Calculated properties

[HSE06@PBE] monoclinic C1 Ge1 O6 Si1 (P2, monoclinic): calculated band gap = 6.20 eV
[PBE0] θ-Al2O3 (C2/m), +1% uniaxial strain along [010]: calculated band gap = 6.96 eV [measured: unstrained Al2O3 (θ, C2/m): band gap = 7.4 eV]
[PBE0] orthorhombic ordered Sn₀.₅Si₀.₅O₂ (Cmmm, orthorhombic), with the lattice vectors of GeSiO₄: calculated band gap = 6.78 eV
[AM05] Co4GeSi (Pmn21): calculated band gap = 0.00 eV
[GW (G0W0 from PBE)] cubic Al1 B3 N4 (P4̄3m, cubic): calculated band gap = 5.12 eV
[HSE06@PBE] cubic Li3 Nb1 S4 (P4̄3m, cubic): calculated band gap = 4.07 eV
[r²SCAN] orthorhombic ordered Al₀.₈₇₅In₀.₁₂₅N (Cmmm, orthorhombic): calculated band gap = 4.43 eV
[PBE] monoclinic ordered GeS₀.₂₅Se₀.₂₅Te₀.₅ (Pm, monoclinic), +1.12% [100]/[010] shear strain: calculated band gap = 0.28 eV
[PBE] monoclinic Au1 Bi1 O8 Te2 (P2, monoclinic) (remark: doubtful: the cell's symmetry or starting geometry may have kept it from a lower structure): calculated band gap = 0.88 eV
[LDA+U] MgGe2SnO5 (P3m1): calculated band gap = 0.00 eV
[mBJ] orthorhombic gallium niobate (Cmmm, orthorhombic): calculated band gap = 2.65 eV
[HSEsol] germanium selenide, two-dimensional (2D) nanosheet, in-plane εxx = εyy = +1%: calculated band gap = 1.32 eV
[LDA] ordered SnS₁.₂₅Se₀.₇₅, two-dimensional (2D) nanosheet, in-plane uniaxial ε = -1%, ⊥ shortest lattice translation: calculated band gap = 0.84 eV
[PBE0@PBE] SnGeSi10 (Cm), +2.25% shear strain between [001] and [010]: calculated band gap = 1.38 eV
[PBE] hcp ruthenium (P6₃/mmc, hexagonal), +3.38% [0001]/[11̄00] shear strain: calculated band gap = 0.00 eV [measured: unstrained Ru (hexagonal, P63/mmc): band gap = 0 eV (a metal, no gap)]
[PW91] rhombohedral Al1 B5 N6 (R3, rhombohedral): calculated band gap = 5.25 eV
[rev-vdW-DF2] wurtzite ZnO (P63mc): calculated band gap = 0.75 eV [measured: band gap = 3.3 eV (298 K)]
[HSE06@PBE] rhombohedral Al2 Ca1 O6 Zr1 (R32, rhombohedral), at 4.5 GPa: calculated band gap = 5.74 eV
[GW (G0W0 from PBE)] trigonal ordered Hg₀.₅Mg₀.₅S (P3m1, trigonal), uniaxial strain ε = -2% along [0001]: calculated band gap = 1.41 eV
[HSE06] wurtzite GaN (P63mc): calculated band gap = 2.95 eV [measured: band gap = 3.4 eV (wurtzite, optical)]
[PBEsol] Zr2CS MAX phase (P63/mmc), +2.4% biaxial strain in the (11-20) plane: calculated band gap = 0.00 eV [measured: unstrained Zr2CS (211 MAX phase, hexagonal, P63/mmc): band gap = 0 eV (metallic, no gap)]
[PBEsol] monoclinic Cu3 Ga2 O6 Sc1 (C2/m, monoclinic), with the lattice vectors of ScCu₃In₂O₆: calculated band gap = 0.91 eV
[MS2] SiGeS2Se2, sheet: calculated band gap = 0.35 eV
[HSE06@PBE] trigonal ordered In₀.₅Al₀.₅N (P3m1, trigonal), +3% strain along [0001], no Poisson relaxation: calculated band gap = 1.61 eV [measured: In0.5Al0.5N (alloy, wurtzite, P63mc): optical gap = 2.56 eV (film, sputtered on sapphire, degenerate n-type 10^20-10^21 cm-3, Burstein-Moss shifted)]
[mBJ] tetragonal ordered Hf₀.₅Ti₀.₅S₂ (P4̄m2, tetragonal), at 4 GPa: calculated band gap = 0.89 eV
[AM05] tetragonal ordered SrZr₀.₅Hf₀.₅O₃ (P4/mmm, tetragonal): calculated band gap = 3.45 eV
[PBE+D3(BJ)] tetragonal Ge1 Mg1 O2 (P4mm, tetragonal): calculated band gap = 1.50 eV
[LDA] PbIn2ZrO6 (R32): calculated band gap = 1.76 eV
[PBEsol] rhombohedral Ca1 O6 Ru2 Sn1 (R32, rhombohedral): calculated band gap = 0.00 eV
[HSE06] trigonal Mg2 O3 Zn1 (P3̄m1, trigonal), uniaxial strain ε = -1% along [0001]: calculated band gap = 5.01 eV
[HSE06@PBE] tetragonal ordered InCl₀.₅Br₀.₅ (P4/mmm, tetragonal): calculated band gap = 1.70 eV
[HSE06@PBE] trigonal Ag1 Cl1 In1 P1 (P3m1, trigonal): calculated band gap = 1.55 eV